Calculations on Mn1 P1 S3 (#12) (+3% equibiaxial strain in (001)) with rev-vdW-DF2 yield an a-axis lattice constant of 6.173 angstrom, a b lattice parameter of 10.71 angstrom, a cell parameter along the c axis of 6.637 angstrom, a ρ of 2.895 g/cc, an average nearest-neighbor distance of 2.169 angstrom and a minimum first-shell coordination distance d_min of S of 2.058 angstrom. As measured, Mn1 P1 S3 (C2/m) has a = 6.077, b = 10.524, c = 6.796 Å (on the paper's own axes).
With PBE, we obtain for La1 Na1 O6 Ru2 (#121) an a-axis lattice constant of 5.473 angstrom, a cell parameter along the c axis of 7.977 angstrom, a ρ of 6.395 g/cc, an average nearest-neighbor distance of 2.088 angstrom, a minimum first-shell coordination distance d_min of O of 1.989 angstrom and a longest O–neighbour distance in the first coordination sphere of 1.994 angstrom.
Calculations on HfZrWC (P-6m2) (-2% uniaxial strain along [0001]) with r2SCAN yield an a-axis lattice constant of 3.142 angstrom, a cell parameter along the c axis of 15.16 angstrom, a ρ of 11.93 g/cc, an average nearest-neighbor distance of 2.409 angstrom, a minimum first-shell coordination distance d_min of Zr of 3.057 angstrom and a longest Zr–neighbour distance in the first coordination sphere of 3.209 angstrom.
Calculations on Ge1 Si5 W3 (#42) (under 5 GPa) with PBEsol yield an a-axis lattice constant of 4.521 angstrom, a b lattice parameter of 13.56 angstrom, a cell parameter along the c axis of 7.826 angstrom, a ρ of 10.58 g/cc, an average nearest-neighbor distance of 2.579 angstrom and a minimum first-shell coordination distance d_min of Ge of 2.602 angstrom.
Calculations on Ge1 Pb4 Sn1 (#156) with r2SCAN yield an a-axis lattice constant of 4.713 angstrom, a cell parameter along the c axis of 11.71 angstrom, a ρ of 7.523 g/cc, an average nearest-neighbor distance of 2.848 angstrom, a minimum first-shell coordination distance d_min of Sn of 2.906 angstrom and a longest Sn–neighbour distance in the first coordination sphere of 2.948 angstrom.
Calculations on FeCoB2 (Pmn21) (+3% biaxial strain in the (001) plane) with PBEsol yield an a-axis lattice constant of 3.077 angstrom, a b lattice parameter of 5.399 angstrom, a cell parameter along the c axis of 3.843 angstrom, a ρ of 7.095 g/cc, an average nearest-neighbor distance of 1.957 angstrom and a minimum first-shell coordination distance d_min of B of 1.837 angstrom.
Calculations on beta-Y2Si2O7 (C2/m) (-0.8% biaxial strain in the (100) plane) with PBE yield an a-axis lattice constant of 6.950 angstrom, a b lattice parameter of 8.991 angstrom, a cell parameter along the c axis of 4.743 angstrom, a ρ of 3.957 g/cc, an average nearest-neighbor distance of 1.752 angstrom and a minimum first-shell coordination distance d_min of Y of 2.251 angstrom. When Y2Si2O7 (C2/m) is measured, a = 6.9, b = 8.98, c = 4.72 Å (on the paper's own axes). When unstrained Y2Si2O7 (keiviite, monoclinic, thortveitite group, C2/m) is measured, the density is 4.05 g/cm³.
Calculations on N1 P1 Y2 (#166) (+1.6% strain applied along the [1-100] axis) with PBEsol yield an a-axis lattice constant of 3.692 angstrom, a cell parameter along the c axis of 18.45 angstrom, a ρ of 5.152 g/cc, an average nearest-neighbor distance of 2.553 angstrom, a minimum first-shell coordination distance d_min of Y of 2.491 angstrom and a longest Y–neighbour distance in the first coordination sphere of 2.740 angstrom.
Calculations on Sr2NbWO6 (P4/m) with r2SCAN yield an a-axis lattice constant of 5.674 angstrom, a cell parameter along the c axis of 4.012 angstrom, a ρ of 7.046 g/cc, an average nearest-neighbor distance of 2.157 angstrom, a minimum first-shell coordination distance d_min of O of 2.000 angstrom and a longest O–neighbour distance in the first coordination sphere of 2.016 angstrom.
With PBE, we obtain for Cd2 Mg2 Se3 Te1 (#156) (+1.2% equibiaxial strain in (0001)) an a-axis lattice constant of 4.458 angstrom, a cell parameter along the c axis of 14.17 angstrom, a ρ of 4.344 g/cc, an average nearest-neighbor distance of 2.656 angstrom, a minimum first-shell coordination distance d_min of Te of 2.772 angstrom and a longest Te–neighbour distance in the first coordination sphere of 2.865 angstrom.
Calculations on Cl1 H2 Y1 (#191) with PBE yield an a-axis lattice constant of 3.850 angstrom, a cell parameter along the c axis of 5.277 angstrom, a ρ of 3.097 g/cc and an average nearest-neighbor distance of 2.327 angstrom.
With PBE+D3(BJ), we obtain for Al1 B3 N4 (#25) an a-axis lattice constant of 2.641 angstrom, a b lattice parameter of 6.367 angstrom, a cell parameter along the c axis of 4.708 angstrom, a ρ of 2.422 g/cc and an average nearest-neighbor distance of 1.500 angstrom.
With PBE+U, we obtain for NaFeGeO4 (P213) an a-axis lattice constant of 7.790 angstrom.
Calculations on Ga1 In2 N5 Sc2 (#160) (-0.75% equibiaxial strain in (0001)) with LDA yield an a-axis lattice constant of 3.153 angstrom, a cell parameter along the c axis of 38.33 angstrom, a ρ of 6.934 g/cc, an average nearest-neighbor distance of 2.203 angstrom, a minimum first-shell coordination distance d_min of In of 2.274 angstrom and a longest In–neighbour distance in the first coordination sphere of 2.294 angstrom.
With r2SCAN, we obtain for Ba2 O9 Pb1 Sn3 (#123) (under 7.5 GPa) an a-axis lattice constant of 4.061 angstrom, a cell parameter along the c axis of 12.18 angstrom, a ρ of 8.119 g/cc, an average nearest-neighbor distance of 2.194 angstrom, a minimum first-shell coordination distance d_min of Ba of 2.872 angstrom and a longest Ba–neighbour distance in the first coordination sphere of 2.884 angstrom.
Calculations on Sb2 Te3 (#62) with PBE+D3(BJ) yield an a-axis lattice constant of 12.49 angstrom, a b lattice parameter of 4.218 angstrom, a cell parameter along the c axis of 12.02 angstrom, a ρ of 6.572 g/cc and an average nearest-neighbor distance of 2.911 angstrom. Measurements on Sb2 Te3 (trigonal, R-3m) find a density of 6.505 g/cm³.
Calculations on Hf1 O4 Ti1 (#8) (+1% equibiaxial strain in (010)) with r2SCAN yield an a-axis lattice constant of 12.86 angstrom, a b lattice parameter of 3.833 angstrom, a cell parameter along the c axis of 6.814 angstrom, a ρ of 6.007 g/cc, an average nearest-neighbor distance of 1.910 angstrom and a minimum first-shell coordination distance d_min of O of 1.744 angstrom. When unstrained Hf1 O4 Ti1 (Pbcn) is measured, the density is 7.21 g/cm³.
With PBEsol, we obtain for Sn2Si3 (Cm) (+2% biaxial strain in the (001) plane) an a-axis lattice constant of 21.95 angstrom, a b lattice parameter of 4.236 angstrom, a cell parameter along the c axis of 5.789 angstrom, a ρ of 4.124 g/cc, an average nearest-neighbor distance of 2.482 angstrom and a minimum first-shell coordination distance d_min of Sn of 2.588 angstrom.
With PBEsol, we obtain for Mn3O4 (I41/amd) (remark: not the ground state) an a-axis lattice constant of 5.755 angstrom, a cell parameter along the c axis of 9.360 angstrom, a ρ of 4.903 g/cc, an average nearest-neighbor distance of 1.942 angstrom, a minimum first-shell coordination distance d_min of O of 1.931 angstrom and a longest O–neighbour distance in the first coordination sphere of 2.003 angstrom. Experimentally, it has a = 5.76, c = 9.44 Å (hausmannite) and a density of 4.873 g/cm³ (hausmannite, 293 K, X-ray density).
Calculations on CuPt-ordered InGaAs2 (R3m) (+3.6% biaxial strain in the (0001) plane) with PBEsol yield an a-axis lattice constant of 4.311 angstrom, a cell parameter along the c axis of 20.04 angstrom, a ρ of 5.167 g/cc, an average nearest-neighbor distance of 2.538 angstrom, a minimum first-shell coordination distance d_min of In of 2.637 angstrom and a longest In–neighbour distance in the first coordination sphere of 2.637 angstrom.
Calculations on O4 Ti1 Zr1 (#8) (-0.8% strain applied along the [010] axis) with PBEsol yield an a-axis lattice constant of 12.84 angstrom, a b lattice parameter of 3.834 angstrom, a cell parameter along the c axis of 6.790 angstrom, a ρ of 4.227 g/cc, an average nearest-neighbor distance of 1.910 angstrom and a minimum first-shell coordination distance d_min of O of 1.740 angstrom. Experiment gives unstrained O4 Ti1 Zr1 (orthorhombic, Pbcn) a density of 5.15 g/cm³ (theoretical density from unit cell).
With PBE, we obtain for Hf3 N7 Ti4 (#166) (+0.8% equibiaxial strain in (0001)) an a-axis lattice constant of 3.127 angstrom, a cell parameter along the c axis of 52.67 angstrom, a ρ of 9.215 g/cc, an average nearest-neighbor distance of 2.191 angstrom, a minimum first-shell coordination distance d_min of Ti of 2.154 angstrom and a longest Ti–neighbour distance in the first coordination sphere of 2.190 angstrom.
Calculations on Mo4 S2 Se3 Te3 (#6) with PBE+D3(BJ) yield an a-axis lattice constant of 5.948 angstrom, a b lattice parameter of 3.304 angstrom, a cell parameter along the c axis of 12.77 angstrom, a ρ of 7.068 g/cc, an average nearest-neighbor distance of 2.555 angstrom and an angle between the a and c axes of the conventional cell of 92.40 °.
Calculations on Au2 O3 Sc2 Se3 (#5) with PBEsol yield an a-axis lattice constant of 12.09 angstrom, a b lattice parameter of 3.954 angstrom, a cell parameter along the c axis of 8.931 angstrom, a ρ of 7.256 g/cc, an average nearest-neighbor distance of 2.131 angstrom and an angle between the a and c axes of the conventional cell of 124.5 °.